First-principles data

Q: What does HSE06 give for (NH4)2Rb3Al4TaF22 (P1)?
A: The theoretical minimum direct energy gap is 4.55 eV, the crystal density is 3.36 g cm⁻³ and the E_hull (compound itself excluded from the hull) is 20 meV/atom.

Task: estimate the r2SCAN+U result for Ni3Cu2O5 (C2/m, #12).
Answer: theoretical minimum direct energy gap 1.21 eV

Q: What does r2SCAN give for Sr2TeO5 (C2/c, #15)?
A: The theoretical minimum direct energy gap is 3.42 eV.

Task: estimate the r2SCAN+U+rVV10 result for CuGeO3 (copper germanate) (Pnma, #62).
Answer: theoretical minimum direct energy gap 2.42 eV
In the lab, CuGeO3 (dehydrated dioptase type, R-3) shows a band gap of 3.47 eV (powder, 300 K, UV-VIS reflectance).

Q: What does HSE06 give for BaNa2SiO4 (P213, #198)?
A: The theoretical minimum direct energy gap is 5.80 eV.

Q: What does HSE06 give for ordered Cs0.75Li0.25Ge (Pnma, #62)?
A: The theoretical minimum direct energy gap is 1.60 eV, the theoretical band gap including spin-orbit coupling is 1.60 eV, the crystal density is 4.03 g cm⁻³ and the E_hull (compound itself excluded from the hull) is -21 meV/atom.

Task: estimate the HSE06 result for CaIrO3-type sodium nickel fluoride.
Answer: theoretical minimum direct energy gap 6.36 eV

Q: What does r2SCANh give for CuYS2 (P3m1, #156)?
A: The theoretical minimum direct energy gap is 2.95 eV, the crystal density is 4.42 g cm⁻³ and the E_hull (compound itself excluded from the hull) is 7 meV/atom.

Task: estimate the HSE06 result for SrSiF6·2H2O (C2/m, #12).
Answer: theoretical minimum direct energy gap 8.11 eV

Task: estimate the r2SCAN0 result for BaLi2Cl4 (I422, #97).
Answer: theoretical minimum direct energy gap 7.57 eV, crystal density 2.79 g cm⁻³ and E_hull (compound itself excluded from the hull) 53 meV/atom

Task: estimate the HSE06 result for Fr2SbH (Cmcm, #63).
Answer: theoretical minimum direct energy gap 0.98 eV

Q: What does HSE06 give for Li2HgSnSe4 (Pmn21)?
A: The theoretical minimum direct energy gap is 1.90 eV.
Experimentally, it has a band gap of 1.93 eV (single crystal).

Task: estimate the r2SCAN+rVV10 result for Zr3InF13 (R-3m, #166).
Answer: theoretical minimum direct energy gap 3.62 eV

Q: What does r2SCAN give for AlF3 (aluminum fluoride) (I4132, #214)?
A: The theoretical minimum direct energy gap is 9.20 eV.
In the lab, AlF3 (R-3c) shows a band gap of 11.0 eV (approximate value).

Task: estimate the r2SCAN+rVV10 result for FeGeS2 (Pnma, #62).
Answer: theoretical minimum direct energy gap 0.53 eV

Task: estimate the HSE06 result for fergusonite yttrium niobate.
Answer: theoretical minimum direct energy gap 5.38 eV
When it is measured, the band gap is 4.1 eV.

Task: estimate the r2SCAN+rVV10 result for HgBeO2 (P42/mmc).
Answer: theoretical minimum direct energy gap 1.11 eV

Task: estimate the HSE06 result for chalcopyrite InAuTe2.
Answer: theoretical minimum direct energy gap 0.05 eV

Task: estimate the r2SCAN+U result for CsFeO2 (Pnma).
Answer: theoretical minimum direct energy gap 3.68 eV

Task: estimate the HSE06 result for Cs3OI (Pm-3m, #221).
Answer: theoretical minimum direct energy gap 1.56 eV

Task: estimate the r2SCAN+U result for MnNa3O4 (Pmn21, #31).
Answer: theoretical minimum direct energy gap 2.14 eV

Task: estimate the HSE06 result for Ba2GeTe2Se2 (Pnma, #62).
Answer: theoretical minimum direct energy gap 1.82 eV

Task: estimate the HSEsol result for LaLiSe2 (R-3m, #166).
Answer: theoretical minimum direct energy gap 3.11 eV, theoretical band gap including spin-orbit coupling 2.20 eV, crystal density 5.03 g cm⁻³ and E_hull (compound itself excluded from the hull) 45 meV/atom

Task: estimate the r2SCAN result for NbHfBa2Te6 (Cm, #8).
Answer: theoretical minimum direct energy gap 0.18 eV